Computed values

compound & symmetry & case & functional & result & observed \\
\hline
Cs2WO4 & #227 & - & r2SCAN+rVV10 & calculated density 5.52 g/cc; energy relative to competing phases 77 meV per atom; cohesive energy per atom 5.38 eV/atom & - \\
ScAlSi & Cmcm & no spin & DFT-r2SCAN & calculated density 3.18 g/cc; cohesive energy per atom 4.57 eV/atom; electronic DOS g(E_F) 0.35 per eV per atom & - \\
K3O(N3) & #9 & - & r2SCAN+rVV10 & E_form -0.63 eV/atom & - \\
Na3Bi & Fm-3m & - & r2SCAN+rVV10 & theoretical band gap 0.32 eV & Na3Bi (6-layer polytype, P63/mmc): band gap 0.07 eV (film, 4 layers, 4.5 K, scanning tunnelling spectroscopy) \\
AA-stacked graphite (C) & - & - & r2SCAN+D3 & average volume per atom 9.3 Å³/atom & C (Fd-3m): volume 5.67 Å³/atom (303 K, diffraction) \\
TaReSi & Ima2 & - & DFT-r2SCAN & calculated density 14.71 g/cc; cohesive energy per atom 7.27 eV/atom; electronic DOS g(E_F) 0.265 per eV per atom & - \\
Rb2Zr2O5 & #187 & - & DFT-r2SCAN & average volume per atom 19.9 Å³/atom & - \\
Ta3RuC3 & #123 & - & DFT-r2SCAN & magnetic moment per atom 0.00 Bohr magnetons per atom & - \\
Ta2MoCo3 & #166 & - & DFT-PBE & E_form -0.15 eV/atom & - \\
Fe3F8 & #65 & - & r2SCAN+U & calculated density 3.73 g/cc; energy relative to competing phases 75 meV per atom & - \\
AgPb4O4Cl & #85 & - & DFT-HSE06 & theoretical minimum direct band gap 3.42 eV & - \\
Cs3LuCl6 & #87 & - & r2SCAN+rVV10 & average volume per atom 36.5 Å³/atom & - \\
CuNCl & Pbam & - & r2SCAN+rVV10 & E_form -0.34 eV/atom & - \\
BaLuRu4Ge4 & P4/mmm & - & DFT-r2SCAN & magnetic moment per atom 0.00 Bohr magnetons per atom & - \\
TaAl2 & #191 & - & DFT-r2SCAN & calculated density 8.11 g/cc; cohesive energy per atom 5.22 eV/atom; electronic DOS g(E_F) 0.69 per eV per atom & - \\
BaSr(O2)2 & #122 & - & DFT-r2SCAN & theoretical band gap 3.37 eV & - \\